Simulation summary

| Formula | Space group | Case | Method | Remark | Calculated lowest direct band-gap energy E_dir [eV] | experiment |
|---|---|---|---|---|---|---|
| SiMoN2H4 | Amm2 | - | rev-vdW-DF2 | - | 1.720 | - |
| Cs2LiLaI6 | Fm-3m | - | RPBE | - | 2.870 | - |
| Be3HgS2Te2 | R3m | - | B3LYP | - | 1.991 | - |
| HfWO5 | Pmn21 | using the TiWO5 cell parameters | PBE | - | 1.078 | - |
| lead titanium oxide | Pm-3m | using the PbHfO3 cell parameters | GW (G0W0@PBE) | - | 2.781 | - |
| ZrSSe | C2/m | using the SnSSe cell parameters | HSEsol | - | 1.251 | - |
| NbWTaS6 | - | nanosheet | WC | doubtful: the gap is so narrow that the bands may be crossed or inverted | 0.104 | - |
| CsLiPb2Br6 | P4/mmm | - | HSE06@PBE | - | 2.175 | - |
| Ge3N2O3 | Cmc21 | - | PBEsol | - | 1.453 | - |
| Cd2MgZnS2Se2 | Fmm2 | - | PBE0@PBE | - | 2.829 | - |
| yttrium sesquiselenide | R-3m | - | PBE0@PBE | - | 3.744 | - |
| SbI3 | - | sheet, -1.6% biaxial strain in its plane | HSE06@PBE | - | 2.991 | - |
| InAl2BN4 | Pm | on the lattice of GaAl2BN4 | HSE06 | - | 3.867 | - |
| InZnSiN3 | Cc | +2.4% (001) biaxial strain, out-of-plane dimension fixed | HSE06@PBE | - | 2.953 | - |
| Na3YF6 | Fm-3m | - | HSE06 | - | 7.326 | - |
| Sr2HfPbO6 | P4/mmm | - | HSEsol | - | 2.604 | - |
| BaPb2P2 | P-3m1 | - | HSEsol | - | 0.470 | - |
| rh-indium sesquioxide | - | - | BLYP | - | 0.902 | In2O3 (Ia-3): band gap 2.93 eV (single crystal, photoelectron spectroscopy) |
| Sn2GeSi | P-4m2 | at a pressure of 3 GPa | PBE+D3 | doubtful: the gap is so narrow that the bands may be crossed or inverted | 0.116 | - |
| Ge2SeTe | R-3m | - | GLLB-SC | - | 0.411 | - |
| MgCu2TiO4 | C2/m | (100) in-plane biaxial strain of +3% | PBE | - | 1.043 | - |
| Zr3TiO8 | P-4m2 | at a pressure of 5 GPa | LDA | - | 2.314 | - |
| KH2PO3Te | Cm | +2.4% uniaxial deformation along [010] | WC | - | 3.069 | - |
| Pb3ZrTi2O9 | Cmmm | at 5 GPa | PBEsol | - | 2.056 | - |
| HgClI | P-4m2 | +3% shear strain between [100] and [001] | PBE+D3(BJ) | - | 0.736 | - |
| inverse spinel magnesium gallium oxide | Imma | - | HSE06@PBE | - | 4.091 | - |
| cerium(IV) oxide | P42/mnm | - | r²SCAN | - | 2.417 | CeO2 (fluorite, Fm-3m): smallest direct gap 3.37 eV (powder, diffuse reflectance) |
| GaAl2BN4 | Pmm2 | - | LDA | - | 3.000 | - |
| barium indium oxide | Ima2 | under uniaxial strain of +2% in the [100] direction, other dimensions fixed | HSE06@PBE | - | 2.183 | Ba2In2O5 (Ima2): optical gap 2.94 eV (at an unstated temperature, by diffuse reflectance spectroscopy, on a polycrystal) |
| molybdenum(IV) telluride | - | nanosheet | PBE | - | 1.081 | - |
| Pb3HfZr2O9 | Cmmm | on the lattice of Pb3HfTi2O9 | PBEsol | - | 2.332 | - |
| Ga2AlPAs2 | I-4m2 | - | GW (G0W0@PBEsol) | - | 1.869 | - |